First-principles data

Mg3TiRh4 (R-3m)
functional: BEEF-vdW
remark: doubtful: it includes the strain energy of another functional's geometry
formation energy: -0.7 eV per atom

NiZrP$_2$ (P4/nmm), Sb substitutional on P (Sb$_\text{P}$) (8-fold site), site fraction 1/16
functional: r²SCAN
cell length a: 3.632 Å
lattice constant c: 8.967 Å
⟨d⟩ from the doped site to its 8 NNs: 2.760 Å
per-atom volume change ΔV/V$_0$: 2.321 %

AuAsO$_3$(100) surface (C2/m), 7.3 Å thick layer
functional: r²SCAN
avg. NN distance r$_{NN}$: 1.846 Å
distance between the top and bottom atomic planes of the slab: 6.375 Å
minimum interatomic distance: 1.684 Å

CuMoO$_4$ (cupric molybdate) (Cmcm), (110) surface, 14.4 Å thick layer
functional: r²SCAN+rVV10
highest spin magnetic moment among all atomic sites: 0.968 μ_B

Sr$_2$IrBiO$_6$ (P$\bar{1}$)
functional: LDA
remark: not the ground state
DOS within ~0.4 eV of E$_F$: 0.543 states/eV per atom
spin polarisation in the vicinity of the Fermi level: -10.88 %
highest spin magnetic moment among all atomic sites: 0.430 μ_B

Cd$_3$SnPb$_2$As$_3$Sb$_3$ (Cm)
functional: PET-OMat-S (machine-learned potential)
atomic volume: 34 Å3/atom

CsIF (I4/mmm)
functional: r²SCAN
formation energy: -2.0 eV per atom

HfPt$_3$Se$_6$Te$_2$ (P3m1), neutral Pt monovacancy (V$_\text{Pt}$) (site 3 of 3), 36 atoms per supercell
functional: rVV10
DOS within ~0.4 eV of E$_F$: 0.409 states/eV per atom

CaZrO3 (R-3), (10-11) surface, 9.2 Å film
functional: HSE06
computed minimum direct energy gap: 5.003 eV

Ba3SrTa2O9 (P63/m), neutral Sr-on-Ta antisite, 30-atom cell, from the pure elements
functional: SevenNet-0 (machine-learned potential)
remark: doubtful: the cell, or its vacuum, may be too small for this result
formation enthalpy: 8.9 eV

B20 PtAl (P2$_1$3)
functional: PBEsol
DOS within ~0.2 eV of E$_F$: 0.216 states/eV per atom

CsLaTe$_2$ (R$\bar{3}$m), neutral Cs monovacancy (V$_\text{Cs}$), 28 atoms per supercell
functional: r²SCAN
average displacement of first-nearest-neighbor atoms away from the defect site: 0.020 Å
max. displacement of host atoms: 0.124 Å

YAl$_2$InN$_4$ (C2/m)
functional: PBEsol
atomic volume: 11 Å3/atom

YAg$_2$Al (Fm$\bar{3}$m), Zn substitutional on Ag (Zn$_\text{Ag}$), site fraction 1/32
functional: PET-OMat-S (machine-learned potential)
substitution energy E$_{sub}$: -0.1 eV

Mn$_4$FeGe$_3$ (P$\bar{3}$1m), neutral Mn self-interstitial (Mn$_\text{i}$), 32-atom supercell, referenced to the pure elements
functional: mBEEF
remark: doubtful: it includes the strain energy of another functional's geometry
formation enthalpy: 2.1 eV

La$_2$OSe$_2$(100) surface (Cmc2$_1$), 4.2 Å thick layer
functional: PBEsol
computed energy band gap: 2.7 eV

Mo$_3$VS$_5$Se$_3$ (P3m1), neutral Se self-interstitial (Se$_\text{i}$), 36 atoms per supercell
functional: r²SCAN+D3(BJ)
max. displacement of host atoms: 1.668 Å

CaLaPd$_2$As$_2$ (P$\bar{3}$m1), neutral Pd monovacancy (V$_\text{Pd}$), 24 atoms per supercell
functional: PBEsol
DOS within ~0.4 eV of E$_F$: 0.373 states/eV per atom

AuInTe$_2$ (Pccm)
functional: rVV10
formation energy: -0.2 eV per atom

Sc$_2$CF$_2$ (R$\bar{3}$m), 2D sheet, 2-layer-thick film
functional: r²SCAN+D3(BJ)
computed energy band gap: 1.3 eV

MgGa$_2$Se$_4$ (magnesium gallium selenide) (P$\bar{4}$2m)
functional: HSE06
computed energy band gap: 2.2 eV
expt.: MgGa2Se4 (defect chalcopyrite-like, tetragonal, I-4): band gap = 2.96 eV (powder, 300 K, UV-Vis-NIR diffuse reflectance)

MgZn$_2$Se$_2$Te(100) surface (Imm2), 6.2 Å thick layer
functional: LDA
computed minimum direct energy gap: 2.224 eV

Hf$_2$TiRh$_3$(110) surface (P4/mmm), 8.7 Å thick layer
functional: r²SCAN+SOC
computed energy band gap: 0.0 eV

TiMnO4 (P2/c), (001) surface, 9.7 Å film
functional: r²SCAN+rVV10
remark: not the ground state
surface energy: 1.7 J/m²